Simulation summary

crystal; space group; method; result; expt.
matlockite-type PbBrF; -; AM05; "unit-cell parameter a 4.134 Å; c-axis length 7.889 Å"; a = 4.19, c = 7.61 Å (E0_1 type)
YGa; Cmcm; revTPSS; "unit-cell parameter a 4.286 Å; b-axis length 10.842 Å; c-axis length 4.036 Å"; a = 4.302, b = 10.86, c = 4.073 Å (on the paper's own axes)
CeMoO4Cl; Pc; r²SCAN+U; "unit-cell parameter a 9.585 Å; b-axis length 5.846 Å; c-axis length 7.906 Å; β 90.02 degrees"; -
Heusler Co2TiAl; -; PBEsol; unit-cell parameter a 5.762 Å; a = 5.85 Å (powder X-ray diffraction)
pyrochlore Y2Ti2O7; Fd-3m; r²SCANh; unit-cell parameter a 10.070 Å; a = 10.09 Å (pyrochlore, X-ray diffraction)
PbFeO(BO3); Pnma; r²SCANh; "unit-cell parameter a 7.103 Å; b-axis length 5.972 Å; c-axis length 8.297 Å"; a = 6.984, b = 5.974, c = 8.345 Å (diffraction, on the paper's own axes)
Na2Ti2Sb2O; I4/mmm; MS2; "unit-cell parameter a 4.142 Å; c-axis length 16.569 Å"; a = 4.153, c = 16.56 Å (diffraction)
B33 ZrNi; -; r²SCAN-L; "unit-cell parameter a 3.297 Å; b-axis length 10.007 Å; c-axis length 4.058 Å"; a = 3.262, b = 9.972, c = 4.103 Å (orthorhombic Cmcm, 300 K, powder XRD, on the paper's own axes)
FeOCl; Pmmn; PBEsol; "unit-cell parameter a 3.323 Å; b-axis length 3.641 Å; c-axis length 8.135 Å"; a = 3.302, b = 3.78, c = 7.917 Å (diffraction, on the paper's own axes)
GdPd; Cmcm; LAK; "unit-cell parameter a 3.818 Å; b-axis length 11.030 Å; c-axis length 4.627 Å"; a = 3.736, b = 10.55, c = 4.548 Å (diffraction, on the paper's own axes)
CdCr2S4 thiospinel; -; PBEsol; unit-cell parameter a 10.150 Å; a = 10.21 Å (spinel)
rhombohedral SbI3; -; optB86b-vdW; "unit-cell parameter a 7.421 Å; c-axis length 20.601 Å"; a = 7.485, c = 20.93 Å (trigonal (red), AsI3 type, 298 K, X-ray powder diffraction)
NaGe3P3; Pmc21; HSE06; "unit-cell parameter a 3.625 Å; b-axis length 8.460 Å; c-axis length 10.445 Å"; a = 3.628, b = 8.407, c = 10.332 Å (93 K, diffraction, on the paper's own axes)
scheelite-type NaIO4; -; BLYP; "unit-cell parameter a 5.481 Å; c-axis length 12.645 Å"; a = 5.32, c = 11.93 Å (scheelite type)
Hf3Ge2; P4/mbm; revPBE; "unit-cell parameter a 7.198 Å; c-axis length 3.731 Å"; a = 7.06, c = 3.72 Å (U3Si2 type)
InTe; Fm-3m; LAK; unit-cell parameter a 6.391 Å; a = 6.16 Å (NaCl type, made at high pressure and temperature)